| crystal | space group | case | measured | theory | remark | result |
|---|---|---|---|---|---|---|
| BaCu2O3 | No. 65 | - | - | r2SCAN | doubtful: differences from other cells or methods may come from unequal k-meshes, smearings or other settings | highest phonon frequency at q = 0 for the cell used in the calculation 604.1 1/cm |
| GaBr | No. 63 | - | - | r2SCAN+D3(BJ) | doubtful: it relaxed to a cell whose proportions differ from the given one's by over 8% | highest phonon frequency at q = 0 for the cell used in the calculation 329.3 1/cm |
| ordered K1.5Rb0.5SnAs2 | No. 8 | - | - | PBEsol | - | highest phonon frequency at q = 0 for the cell used in the calculation 230.7 1/cm |
| CsAg2Bi | No. 59 | using the CsNa2Bi cell parameters | - | PET-MAD-S 1.6 (machine-learned potential) | - | highest phonon frequency at q = 0 for the cell used in the calculation 130.6 1/cm |
| beta-Zn2P2O7 | - | - | - | r2SCAN | - | highest phonon frequency at q = 0 for the cell used in the calculation 1121 1/cm |
| Li2ThGeS4 | No. 10 | - | - | HSE06 | - | highest phonon frequency at q = 0 for the cell used in the calculation 312.1 1/cm |
| VNbWP3 | No. 146 | - | - | MACE-MPA-0 (machine-learned potential) | - | highest phonon frequency at q = 0 for the cell used in the calculation 381.2 1/cm |
| RhSn2 | No. 140 | - | - | PBEsol | - | highest phonon frequency at q = 0 for the cell used in the calculation 234.6 1/cm |
| ordered HfGeSe0.5S0.5 | No. 99 | - | - | rev-vdW-DF2 | - | highest phonon frequency at q = 0 for the cell used in the calculation 264.6 1/cm |
| WO3 | P4/nmm | -2.4% biaxial strain in the (100) plane | - | r2SCAN | - | highest phonon frequency at q = 0 for the cell used in the calculation 1075 1/cm; strain energy 13.12 meV/atom; mean in-plane stress (negative in compression) -6.565 GPa |
| ordered In2S2Te0.5Se0.5 | No. 44 | - | - | r2SCAN+D3(BJ) | - | highest phonon frequency at q = 0 for the cell used in the calculation 352.2 1/cm; enthalpy of mixing ΔH_mix from the I41md end members In2S2Te and In2S2Se 0.935 meV/atom |
| Li6Br2ICl3 | No. 1 | - | - | r2SCAN | - | highest phonon frequency at q = 0 for the cell used in the calculation 382.4 1/cm; enthalpy of mixing ΔH_mix from the Imm2 end members Li3BrI2 and Li3BrCl2 10.09 meV/atom |
| PbSnS2 | Cm | - | - | r2SCAN+rVV10 | - | highest phonon frequency at q = 0 for the cell used in the calculation 246.2 1/cm |
| α-Sn | - | - | Debye temperature 210 K (gray, calorimetric, low-temperature limit); Sn (I41/amd): Poisson's ratio 0.36, transverse speed of sound 1.67 km/s (293 K, isotropic solid); Sn (phase not stated): longitudinal speed of sound 3.32 km/s (plate (bulk) velocity) | r2SCAN | - | highest phonon frequency at q = 0 for the cell used in the calculation 189.6 1/cm; ν_VRH 0.256; longitudinal sound velocity vl (polycrystalline) 3.711 km/s; transverse elastic wave velocity in the polycrystal 2.126 km/s; θD from elastic constants 214.2 K |
| ordered Cs0.25Rb0.25Li0.5I | No. 44 | - | - | PET-OMat-S (machine-learned potential) | - | highest phonon frequency at q = 0 for the cell used in the calculation 306.7 1/cm; enthalpy of mixing ΔH_mix from the Immm end members CsLiI2 and RbLiI2 2.052 meV/atom |
| TiSnO4 | I-4m2 | 1 + 1 superlattice | - | r2SCAN | - | highest phonon frequency at q = 0 for the cell used in the calculation 783.7 1/cm |
| MgIn2SeSTe2 | No. 1 | - | - | r2SCAN | - | highest phonon frequency at q = 0 for the cell used in the calculation 315.1 1/cm; enthalpy of mixing ΔH_mix from the C2 end members MgIn2Se2Te2 and MgIn2S2Te2 0.280 meV/atom |
| ordered In0.25Ga0.75As | No. 6 | - | - | r2SCAN | - | highest phonon frequency at q = 0 for the cell used in the calculation 264.0 1/cm |
| Hf2TiS3 | No. 190 | - | - | r2SCAN | - | highest phonon frequency at q = 0 for the cell used in the calculation 375.8 1/cm; enthalpy of mixing ΔH_mix from the P-6m2 end members TiS and HfS 12.70 meV/atom |
| Ca3SrNb2O9 | No. 164 | - | - | PBEsol | - | highest phonon frequency at q = 0 for the cell used in the calculation 872.0 1/cm |
| ordered Cd0.25Hg0.25Zn0.5Te0.25Se0.75 | No. 8 | - | - | HSE06 | - | highest phonon frequency at q = 0 for the cell used in the calculation 205.6 1/cm; enthalpy of mixing ΔH_mix from the Cm end members CdHgZn2Te4 and CdHgZn2Se4 2.626 meV/atom |
| ordered Sr0.5Ca1.5AuSb | No. 115 | - | - | HSE06 | - | highest phonon frequency at q = 0 for the cell used in the calculation 212.4 1/cm; enthalpy of mixing ΔH_mix from the Fm-3m end members Sr2AuSb and Ca2AuSb 7.987 meV/atom |
| SrCaTi2SnO8 | No. 8 | - | - | PBEsol | - | highest phonon frequency at q = 0 for the cell used in the calculation 669.1 1/cm |
| L10 CoFe | No. 123 | - | - | HSE06 | doubtful: the result may have an error that comes from the set-up or the analysis | highest phonon frequency at q = 0 for the cell used in the calculation 260.4 1/cm |